PBEsol predicts that CoPtNi2N in P4/mmm (remark: not the ground state) has a density of 12.14 g/cm³, a mean distance to the nearest neighbour of 2.020 Å, a lattice constant a of 3.789 Å, a lattice constant c of 3.673 Å and a mean distance from the Co site to its 2 nearest neighbours of 1.836 Å.
r2SCAN predicts that GeK$_6$PbSe$_6$ in Cm has a density of 3.490 g/cm³, a mean distance to the nearest neighbour of 2.837 Å, a lattice constant a of 9.235 Å, a lattice constant b of 13.12 Å, a lattice constant c of 8.689 Å and a β of the conventional cell of 116.7 °.
r2SCAN predicts that Li5Pt in P-62m has a density of 4.175 g/cm³, a mean distance to the nearest neighbour of 2.649 Å, a lattice constant a of 4.856 Å, a lattice constant c of 4.475 Å and a mean distance from the Pt site to its 12 nearest neighbours of 2.739 Å.
PBEsol gives O$_6$PdY$_2$Zn in R$\bar{3}$ a density of 6.408 g/cm³, a mean distance to the nearest neighbour of 2.038 Å, a lattice constant a of 5.558 Å, a lattice constant c of 12.95 Å and a mean distance from the Y site to its 3 nearest neighbours of 2.208 Å.
PBEsol predicts that ordered CdCuAs$_{0.75}$P$_{0.25}$ in I4mm has a density of 7.774 g/cm³, a mean distance to the nearest neighbour of 2.529 Å, a lattice constant a of 5.803 Å, a lattice constant c of 12.17 Å and a mean distance from the Cd site to its 9 nearest neighbours of 2.865 Å.
r2SCAN predicts that Fe$_3$GaZn$_2$ in P6/mmm (remark: not the ground state) has a density of 6.663 g/cm³, a mean distance to the nearest neighbour of 2.521 Å, a lattice constant a of 5.003 Å, a lattice constant c of 4.231 Å and a mean distance from the Zn site to its 9 nearest neighbours of 2.670 Å.
r2SCAN predicts that Mo$_6$Ta$_2$Zr in P$\bar{3}$1m has a density of 11.40 g/cm³, a mean distance to the nearest neighbour of 2.711 Å, a lattice constant a of 7.808 Å, a lattice constant c of 2.838 Å and a mean distance from the Zr site to its 14 nearest neighbours of 2.997 Å.
r2SCAN gives BiLu$_2$O$_8$P in C2 a density of 8.430 g/cm³, a mean distance to the nearest neighbour of 1.855 Å, a lattice constant a of 7.109 Å, a lattice constant b of 11.05 Å, a lattice constant c of 4.882 Å and a β of the conventional cell of 132.5 °.
r2SCAN predicts that Ga4P3N in P63mc has a density of 4.525 g/cm³, a mean distance to the nearest neighbour of 2.118 Å, a lattice constant a of 7.355 Å, a lattice constant c of 6.045 Å, a mean distance from N to its 4 nearest neighbours of 2.005 Å and a mean distance from P to its 4 nearest neighbours of 2.351 Å.
r2SCAN gives Cl$_3$F$_3$RaSn in P1 a density of 4.299 g/cm³, a mean distance to the nearest neighbour of 2.237 Å, a lattice constant a of 5.902 Å, a lattice constant b of 6.002 Å, a lattice constant c of 6.108 Å and a mean distance from F to its nearest neighbour of 1.991 Å.
r2SCAN predicts that BaTlSe6I in P-6m2 has a density of 4.754 g/cm³, a mean distance to the nearest neighbour of 2.709 Å, a lattice constant a of 6.630 Å, a lattice constant c of 8.648 Å and a mean distance from the Se site to its first shell of neighbours of 2.235 Å.
In the lab, BiNd2O2 (I4/mmm) shows a = 3.993 Å (powder). PBEsol gives BiNd$_2$O$_2$ in I4/mmm a density of 8.361 g/cm³, a mean distance to the nearest neighbour of 2.538 Å, a lattice constant a of 3.927 Å and a mean distance from the Nd site to its 4 nearest neighbours of 2.278 Å.
r2SCAN gives Br$_3$I$_2$LiTl$_4$ in C2/m a density of 5.904 g/cm³, a mean distance to the nearest neighbour of 3.072 Å, a lattice constant a of 16.20 Å, a lattice constant b of 4.712 Å, a lattice constant c of 11.54 Å and a β of the conventional cell of 122.6 °.
Measurements on CNb2 (P-31m) find a = 5.417, c = 4.972 Å (hexagonal). Measurements on CNb2 (L'3 type, P63/mmc) find a density of 7.83 g/cm³. r2SCAN gives beta-CNb$_2$ in P$\bar{3}$1m a density of 7.795 g/cm³, a mean distance to the nearest neighbour of 2.188 Å, a lattice constant a of 5.431 Å, a lattice constant c of 4.949 Å and a mean distance from C to its 6 nearest neighbours of 2.194 Å.
r2SCAN gives PbPd$_7$ in I4/mmm a density of 12.47 g/cm³, a mean distance to the nearest neighbour of 2.785 Å, a lattice constant a of 4.009 Å, a lattice constant c of 15.78 Å and a mean distance from the Pb site to its 12 nearest neighbours of 2.844 Å.
r2SCAN gives AgPd$_5$Te in P4/mmm (remark: doubtful: two programs disagree under PBEsol) a density of 10.61 g/cm³, a mean distance to the nearest neighbour of 2.699 Å, a lattice constant c of 7.386 Å and a mean distance from the Te site to its 8 nearest neighbours of 2.650 Å.
PBEsol predicts that ordered LuZnAl$_2$Si$_{0.5}$Ge$_{0.5}$ in Amm2 has a density of 6.536 g/cm³, a mean distance to the nearest neighbour of 2.534 Å, a lattice constant a of 5.666 Å, a lattice constant b of 5.673 Å, a lattice constant c of 10.90 Å and a mean distance from the Lu site to its 16 nearest neighbours of 3.224 Å.
Measurements on O3Se (tetragonal, P-421c) find a density of 3.44 g/cm³ (298 K). r2SCAN gives O$_3$Se in Pnna a density of 5.047 g/cm³, a mean distance to the nearest neighbour of 1.784 Å, a lattice constant a of 4.713 Å, a lattice constant b of 4.533 Å, a lattice constant c of 7.821 Å and a mean distance from the Se site to its 6 nearest neighbours of 1.817 Å.
r2SCAN gives Hg2Cd2S3Se in P3m1 a density of 6.258 g/cm³, a mean distance to the nearest neighbour of 2.568 Å, a lattice constant a of 4.225 Å, a lattice constant c of 13.75 Å and a mean distance from the Hg site to its 4 nearest neighbours of 2.589 Å.
r2SCAN predicts that ordered LiIn$_{0.75}$Ga$_{0.25}$ in P4/mmm has a density of 5.034 g/cm³, a mean distance to the nearest neighbour of 2.857 Å, a lattice constant a of 3.187 Å, a lattice constant c of 14.35 Å and a mean distance from the Li site to its 12 nearest neighbours of 2.980 Å.
r2SCAN gives Nb5As2P3 in P-6m2 a density of 7.063 g/cm³, a mean distance to the nearest neighbour of 2.560 Å, a lattice constant a of 3.369 Å, a lattice constant c of 16.92 Å and a mean distance from the Nb site to its 6 nearest neighbours of 2.578 Å.
r2SCAN predicts that ordered LaRu$_2$Si$_{1.5}$Ge$_{0.5}$N in Amm2 has a density of 7.331 g/cm³, a mean distance to the nearest neighbour of 2.140 Å, a lattice constant a of 5.814 Å, a lattice constant b of 5.807 Å, a lattice constant c of 11.63 Å and a mean distance from Si to its nearest neighbour of 1.738 Å.
r2SCAN gives Cd2Zn2SeS3 in C2 a density of 4.779 g/cm³, a mean distance to the nearest neighbour of 2.405 Å, a lattice constant a of 12.58 Å, a lattice constant b of 5.724 Å, a lattice constant c of 5.730 Å and a β of the conventional cell of 116.6 °.
r2SCAN predicts that Br$_2$Cs$_2$F$_4$Te in I4/mmm has a density of 3.663 g/cm³, a mean distance to the nearest neighbour of 2.429 Å, a lattice constant a of 7.675 Å, a lattice constant c of 9.686 Å and a mean distance from Cs to its 4 nearest neighbours of 3.003 Å.
PBEsol gives MoZnB4 in Immm a density of 6.500 g/cm³, a mean distance to the nearest neighbour of 1.930 Å, a lattice constant a of 2.991 Å, a lattice constant b of 5.200 Å, a lattice constant c of 6.721 Å and a mean distance from the Zn site to its 12 nearest neighbours of 2.410 Å.
r2SCAN predicts that Ge$_3$LaOs in I4mm has a density of 9.007 g/cm³, a mean distance to the nearest neighbour of 2.575 Å, a lattice constant a of 4.452 Å, a lattice constant c of 10.18 Å and a mean distance from the Os site to its 5 nearest neighbours of 2.434 Å.
HSE06 gives Cs2Na2HgSb2 in R-3m a density of 3.918 g/cm³, a mean distance to the nearest neighbour of 3.178 Å, a lattice constant a of 5.785 Å, a lattice constant c of 33.15 Å and a mean distance from the Sb site to its first shell of neighbours of 2.656 Å.
PBEsol gives BiBr$_6$K$_2$Li in R3 a density of 4.006 g/cm³, a mean distance to the nearest neighbour of 2.846 Å, a lattice constant a of 7.694 Å, a lattice constant c of 18.77 Å and a mean distance from the Br site to its 2 nearest neighbours of 2.794 Å.
r2SCAN gives NiO$_3$Si in R3c a density of 5.327 g/cm³, a mean distance to the nearest neighbour of 1.802 Å, a lattice constant a of 4.811 Å, a lattice constant c of 12.58 Å and a mean distance from the Si site to its 6 nearest neighbours of 1.819 Å.
r2SCAN predicts that K2RbTlI4 in P2/m has a density of 3.959 g/cm³, a mean distance to the nearest neighbour of 3.552 Å, a lattice constant a of 8.759 Å, a lattice constant b of 5.058 Å, a lattice constant c of 8.789 Å and a β of the conventional cell of 109.4 °.
r2SCAN gives ordered CuIn$_{0.5}$Ga$_{0.5}$S$_2$ in I$\bar{4}$ a density of 4.594 g/cm³, a mean distance to the nearest neighbour of 2.323 Å, a lattice constant a of 5.416 Å, a lattice constant c of 10.84 Å and a mean distance from In to its 4 nearest neighbours of 2.478 Å.
PBEsol gives SeSr$_6$Te$_5$ in C2/m a density of 4.917 g/cm³, a mean distance to the nearest neighbour of 3.216 Å, a lattice constant a of 8.013 Å, a lattice constant b of 13.87 Å, a lattice constant c of 8.008 Å and a β of the conventional cell of 109.5 °.